Ca2AuP in Fm-3m, No. 225
functional: vdW-DF3-opt2
elastic stiffness c44: 25.02 GPa
Poisson's ratio (Voigt–Reuss–Hill average): 0.259
longitudinal wave velocity of the polycrystalline aggregate: 4.282 km s⁻¹
vt (polycrystal): 2.441 km s⁻¹
Debye temperature from elastic wave velocities: 287.5 K

YbNi4Zn in F-43m, No. 216
functional: DFT-LDA
cell volume per atom: 12.2 A^3/atom

SnGe5Si2 in Cmm2, No. 35
functional: rVV10
heat of formation: 0.07 eV per atom

SnGe2 in P-3m1, No. 164, (0001) biaxial strain, ε = +0.5%
functional: HSE06 hybrid DFT
calculated bandgap energy: 0.00 eV

TiZr3Nb2N6 in P-6m2, No. 187
functional: PET-MAD-S 1.6 (machine-learned potential)
bulk modulus B0: 241 GPa

MoSi2-type Ti2Pd in I4/mmm, -4.5% biaxial strain in the (100) plane
functional: MS-B86bl
cell volume per atom: 15.4 A^3/atom
expt.: unstrained Ti2Pd (I4/mmm): volume = 16.00 Å³/atom (diffraction)

ZnC4H4S4 in C2
functional: DFT (PBEsol)
lowest zone-centre optic mode frequency (negative when imaginary): 63.28 cm⁻¹
mean high-frequency relative permittivity: 3.873
polarization-averaged long-wavelength refractive index: 1.968

CuAl2-type diiron boride, at a pressure of 16 GPa
functional: r2SCAN+SOC
density of electronic states g(E) within roughly 0.2 eV on either side of the Fermi level: 0.494 states/eV per atom
maximum site-projected spin moment: 2.330 μB
maximum absolute local orbital moment: 0.049 μB
expt.: Fe2B (tetragonal CuAl2-type, I4/mcm) at ambient pressure: ordered moment = 1.9 μB (for Fe)

HfTiO4 (hafnium titanate) in I41md, No. 109, uniaxially strained by +2.4% along [001]
functional: r2SCAN meta-GGA
remark: without LO-TO splitting
highest Γ-point phonon frequency: 811 cm⁻¹

Si2GeSn in R3m, No. 160
functional: GFN1-xTB (tight binding)
cell volume per atom: 24.6 A^3/atom

Cs2Ag2HfS4 in C222
functional: MACE-MPA-0 (machine-learned potential)
Debye temperature from elastic wave velocities: 180.5 K

B3As2Sb in I-4m2, +2.25% shear strain between [001] and [110]
functional: HSE06 hybrid DFT
calculated bandgap energy: 1.45 eV